crystal; space group; case; experiment; method; result
CdZnSeS; R3m, rhombohedral; -; -; r2SCAN+rVV10; formation energy per atom -0.8 eV atom⁻¹
NV⁻ in 3C-SiC with cap Sn+Sn+Sn at (−2, −2, +2)% strain; -; -; -; ΔSCF r2SCAN; zero-phonon transition energy 1.025 eV
H3CO-Si-CH2-Si-H dimer configuration; -; -; -; VASP (PBE, half hole); "left-atom Si 2p BE shift 1.21 eV; ΔBE(Si 2p, right atom) 0.47 eV"
RbBaH3; P4/nmm; -; -; r²SCAN; magnetic moment 0.0 μ_B/atom
Heusler Ni2MnSn; -; -; volume 13.85 Å³/atom (diffraction); r²SCAN; average volume per atom 14 Å³ per atom
CaGeN2; I-42d, tetragonal; -; -; an estimate of Eu²⁺'s light (r2SCAN+U ΔSCF and a learned potential's force constants, scaled to measurement); estimated Eem(Eu²⁺, 5d → 4f) 2.23 eV
Zr3Ni; Cmcm, orthorhombic; -; -; r²SCAN; average volume per atom 20 Å³ per atom
CoGa3; Cmcm, orthorhombic; -; CoGa3 (P42/mnm): volume 15.64 Å³/atom (diffraction); r²SCAN; average volume per atom 14 Å³ per atom
LiGaGeO4; P4122; -; -; r2SCAN+rVV10; "crystal density 5.35 g/cm³; formation energy with respect to competing phases 9 meV per atom"
NaNi2Si2; I4/mmm; (001) surface, no spin; -; r²SCAN; γ_surf 0.9 J m⁻²
HfZrBi; P4/nmm, tetragonal; -; -; r2SCAN+rVV10; "crystal density 10.94 g/cm³; E_coh 5.23 eV atom⁻¹; density of states at the Fermi energy 0.797 per eV per atom"
YCoSi2; Cmcm, orthorhombic; -; -; r²SCAN; formation energy per atom -0.7 eV atom⁻¹